Calculated properties

KGdTe2 (R-3m); PBE; volume per atom: 36.9 Å³/atom [observed: volume = 35.66 Å³/atom (diffraction)]
Lu4O4TeSe (P2/m); HSE06; calculated band gap: 1.86 eV
MnCrO5 (C2/c, #15); r2SCAN+U; magnetization M: 0.43 Bohr magnetons per atom
TaWB (P4/mbm, #127); r²SCAN; E_f: -0.48 eV/atom
Rb3YBr6 (P21/c, #14); r2SCAN+rVV10; volume per atom: 37.8 Å³/atom
K2LiMnP2 (P-4m2); PBE; site magnetic moment (max.): 3.54 μ_B; saturation magnetisation μ_0M_s: 0.34 T; spin polarization ratio at the Fermi energy (absolute value): 100 %; energy advantage of parallel spin alignment over the best alternative arrangement: 11.3 meV per magnetic atom
CsGeBi (P63mc, #186); r2SCAN+rVV10; density: 6.08 g/cm^3; energy above the convex hull of competing phases: 109 meV per atom; cohesive energy per atom: 2.71 eV/atom
Be4Cr3O13 (P-4, #81); HSE06; calculated band gap: 4.17 eV
LiCoMnF6 (P42nm, #102); r2SCAN+U; energy above the convex hull of competing phases: 24 meV per atom
alpha-PbF2; r²SCAN; Pb s character of the valence band edge: 36 %
Na2CO3 (C2/m), no spin; r²SCAN; density: 2.61 g/cm^3; cohesive energy per atom: 4.92 eV/atom [observed: Na2CO3 (C2/m): density = 2.53 g/cm³ (printed as specific gravity), cohesive energy = 2809.5 kJ/mol (298 K)]
Ba2Fe6O11 (R3, #146); r2SCAN+U; E_f: -2.04 eV/atom
Rb2La4O7 (R3m, #160); HSE06; calculated minimum direct energy gap: 4.29 eV
Y3Ga5 (Cmcm, #63); PBE; calculated band gap: 0.00 eV
CsTl2F6 (Fm-3m), no spin; r²SCAN; volume per atom: 20.5 Å³/atom
KMnP (P4/nmm, #129); r2SCAN+rVV10; site magnetic moment (max.): 3.89 μ_B; saturation magnetisation μ_0M_s: 0.00 T; energy advantage of parallel spin alignment over the best alternative arrangement: -472 meV per magnetic atom [observed: ordered moment = 3.96 μB (powder, for Mn, 12 K, neutron diffraction)]
HfOs2Si2 (I4/mmm, #139); r²SCAN; density: 13.10 g/cm^3; energy above the convex hull of competing phases: 98 meV per atom; cohesive energy per atom: 6.98 eV/atom; density of states at the Fermi level: 0.34 per eV per atom
RbMgRhI6 (Imma); HSE06; calculated minimum direct energy gap: 1.30 eV
KAuBr3 (C2/m, #12); r²SCAN; density: 4.80 g/cm^3; energy above the convex hull of competing phases: 8 meV per atom; cohesive energy per atom: 2.61 eV/atom
TlSrIO6 (P6322, #182); r²SCAN; magnetization M: 0.00 Bohr magnetons per atom
MnHfO3 (Pnma); HSE06; calculated band gap: 4.86 eV
LiCrVO4F (P-1); PBE+U; site magnetic moment (max.): 2.41 μ_B; saturation magnetisation μ_0M_s: 0.00 T; energy advantage of parallel spin alignment over the best alternative arrangement: -2 meV per magnetic atom
V2FeBe3 (P63/mmc); r²SCAN; shear modulus μ: 111.2 GPa; modulus of elasticity in tension: 265 GPa
Pb2PdF6 (Cmce, #64); HSE06; calculated band gap: 3.57 eV